{"compound": "MgYNO", "space_group": "Pmc2_1", "method": "r²SCAN+D3(BJ)-ATM", "remark": "doubtful", "directional harmonic mean hole mass ⟨1/m_h*⟩⁻¹ [mₑ]": 0.564}
{"compound": "K2Na2OSe", "space_group": "P4mm", "method": "r2SCAN", "highest Γ-point phonon frequency of the simulation cell [cm-1]": 287.5}
{"compound": "ordered CsBr0.75I0.25", "space_group": "Cmmm", "method": "GAM", "remark": "doubtful", "directional harmonic mean hole mass ⟨1/m_h*⟩⁻¹ [mₑ]": 1.944}
{"compound": "NbMo2Si6", "space_group": "C222", "system": "+2% biaxial strain in the (001) plane", "method": "sX-LDA", "calculated VBM–CBM gap [eV]": 0.00}
{"compound": "CrB-type TaB", "method": "rSCAN", "near-Fermi-level density of states (DOS, window half-width ≈ 0.2 eV) [states/eV per atom]": 0.203, "Fermi-surface average of v_F [10⁵ m/s]": 6.689}
{"compound": "AlLaSn", "space_group": "P6_3/mmc", "method": "r2SCAN", "formation energy from the elements [eV/atom]": -0.67}
{"compound": "Pb2CdSnTe4", "space_group": "R3m", "method": "SevenNet-l3i5 (machine-learned potential)", "formation energy from the elements [eV/atom]": -0.35}
{"compound": "Sc2ZrZn3", "space_group": "P4/mmm", "method": "HSE06", "calculated VBM–CBM gap [eV]": 0.00}
{"compound": "Hf2SnSb3", "space_group": "P-4m2", "system": "+2.25% biaxial strain in the (100) plane, other dimensions held", "method": "HSE06", "near-Fermi-level density of states (DOS, window half-width ≈ 0.2 eV) [states/eV per atom]": 0.348, "strain energy E_s [meV atom⁻¹]": 15.73, "average in-plane stress (σ_xx + σ_yy)/2 (tensile > 0) [GPa]": 4.482}
{"compound": "Ag2Te", "space_group": "P6_3/mmc", "measured": "Ag2Te (P21/c): band gap = 0.01 eV", "method": "HSEsol", "calculated VBM–CBM gap [eV]": 0.00}
{"compound": "hexagonal VB2", "measured": "volume = 7.93 Å³/atom (295 K, diffraction)", "method": "TPSS", "volume per atom [Å³/atom]": 7.7}
{"compound": "SnSe3", "space_group": "P4/mmm", "method": "PET-OMat-S (machine-learned potential)", "remark": "without LO-TO splitting", "maximum zone-center phonon frequency (no LO-TO splitting) [cm-1]": 143}